Formula; Symmetry; Case; Functional; Calculated band-gap energy [eV]; experiment
TaNi2; -; (110) film, about 11 Å thick, with Ti for the outermost Ni; LDA; 0.00; -
monoclinic lithium metazirconate; C2/c; -; BLYP; 3.88; smallest direct gap 5.5 eV (powder, UV-vis diffuse reflectance)
GeSiO4; C222_1; -; r²SCAN; 5.20; -
ZrSSe; P3m1; sheet, 2 layers; GLLB-SC; 1.48; ZrSSe (P-3m1): band gap 1.46 eV (single crystal, n-type, approximate)
fcc zinc; -; -; RPBE; 0.00; Zn (P63/mmc): band gap 0 eV (a metal, no gap)
gold; -; (001) slab, 22.4 Å film; GGA-PBEsol; 0.00; bulk Au (Fm-3m): band gap 0 eV (a metal, no gap)
In6AlGaAs4Sb4; Pm; -; AM05; 0.00; -
Mo4SSeTe6; Pm; sheet, 1 layer; r²SCAN; 0.00; -
WSSe; R3m; sheet, 3 layers; rSCAN; 0.60; WSSe (R3m): optical gap 1.77 eV (film, 1 layer, 295 K, micro-photoluminescence peak)
cubic antiperovskite Ca3SiO; -; -; LDA; 0.00; Ca3SiO (Pnma): band gap 0.87 eV (powder, diffuse reflectance)
Zn2SnSiO6; R3; -; GGA-PBEsol; 2.02; -
BaCP2; R-3m; (10-10) slab, 4.5 Å film; HSE06@PBE; 1.96; -
Y4CdAs4S; R3m; (11-20) slab, 4.5 Å film; GGA-PBE; 0.89; -
vanadium mononitride; P6_3mc; (11-20) slab, 7.4 Å film; GGA-PBE; 0.00; bulk VN (NaCl type, Fm-3m): band gap 0 eV (a metal, no gap)
ScGaN2; P3m1; -; HSE; 3.29; -
HgZrS3; R-3c; -; GGA-PBEsol; 0.61; -
MgZnSSe; P3m1; (11-20) slab, 6.0 Å film; r²SCAN; 3.22; -
AgBiOCl2; Cmcm; -; rev-vdW-DF2; 1.13; -
InGa2P2Sb; P3m1; -; revPBE; 0.00; -
tetragonal hafnia; -; (100) slab, 3.6 Å film; HSE06@PBE; 5.65; bulk HfO2 (monoclinic, P21/c): band gap 6.0 eV (approximate)
wurtzite indium(III) phosphide; P6_3mc; -; LAK; 1.47; InP (P63mc): band gap 1.42 eV (nanostructure, 300 K, photoluminescence)
YSc2N3; Cmcm; -; r2SCAN+D3(BJ)-ATM; 0.39; -
W2MoSi6; C222; (001) slab, 6.6 Å film; HSE; 0.00; -
CsLiBr2; P4/nmm; (100) slab, 15.7 Å film; HSE06@PBE; 5.27; -